First-principles data

According to PBEsol, silicon-XII has a compression modulus of 86 GPa. When it is measured, the bulk modulus is 108 GPa (Si-XII (r8), pressure derivative fixed at 5, compression).
According to PET-OMat-S (machine-learned potential), TaW3N4 [P-3m1] has a compression modulus of 353 GPa.
According to PW91, KBiTe2 [R-3m] (lattice parameters set to TlBiTe2 values) has a compression modulus of 32 GPa.
According to PBEsol, Hg2MgTe3 [P3m1] has a compression modulus of 40 GPa.
At the rigid-ion Morse (force field) level, rock-salt zinc oxide [Fm-3m] shows a compression modulus of 191 GPa. Experimentally, it has a bulk modulus of 202.5 GPa (powder, 300 K, high-pressure X-ray diffraction).
According to MACE-MPA-0 (machine-learned potential), Ni4SiGe3 [I4mm] has a compression modulus of 141 GPa.
At the LDA level, Cd3HgS4 [P-43m] shows a compression modulus of 65 GPa.
At the PET-OMat-S (machine-learned potential) level, CrNbC2 [P4/mmm] shows a compression modulus of 210 GPa.
According to PET-MAD-S 1.6 (machine-learned potential), Li2AgSn [Fm-3m] has a compression modulus of 39 GPa.
According to MACE-MPA-0 (machine-learned potential), RhNiAl2 [P4/mmm] has a compression modulus of 182 GPa.
At the SevenNet-0 (machine-learned potential) level, Hf3ZrO8 [P1] shows a compression modulus of 167 GPa.
At the SevenNet-0 (machine-learned potential) level, Gd2TiN3 [Immm] shows a compression modulus of 161 GPa.
According to MACE-MPA-0 (machine-learned potential), Ti3NiPd2Ge3 [Amm2] has a compression modulus of 146 GPa.
According to SevenNet-l3i5 (machine-learned potential), Ba3TaTi2O9 [P4/mmm] has a compression modulus of 138 GPa.
According to PBE, BaPbTi2O6 [Fm-3m] has a compression modulus of 167 GPa.
At the GFN1-xTB (tight binding) level, B3NP2 [P3m1] shows a compression modulus of 214 GPa.